formula  symmetry  system  method  computed minimum direct energy gap [eV]  experimental value
ordered Cs<sub>0.2</sub>Rb<sub>0.8</sub>Br  Immm  (0 1 0) slab, slab thickness = 10.4 Å  SCAN+rVV10  4.793  -
Ba<sub>2</sub>MgF<sub>6</sub>  I4/mmm  (1 0 0) slab, slab thickness = 4.0 Å  optPBE-vdW  6.082  -
In2Ga3AsSb4  Imm2  (100) surface, 4.4 Å film  HSE06  1.347  -
MgAs2  -  (001) film, about 8 Å thick, with Sb for the outermost As  HSE06  1.663  -
K2HgTe2  C2/m  (010) surface, 7.0 Å film  HSE06  2.671  -
Ca2PbBr6  P-31m  (10-11) surface, 9.0 Å film  HSE12  4.868  -
Ba<sub>4</sub>SbI<sub>5</sub>  C2/m  -  r2SCAN+rVV10  1.669  -
ordered Mg<sub>0.5</sub>Zn<sub>0.5</sub>O  P-4m2  (1 0 0) slab, slab thickness = 4.9 Å  PBEsol  2.092  Mg0.5Zn0.5O (alloy, P63mc): band gap = 4.5 eV (film)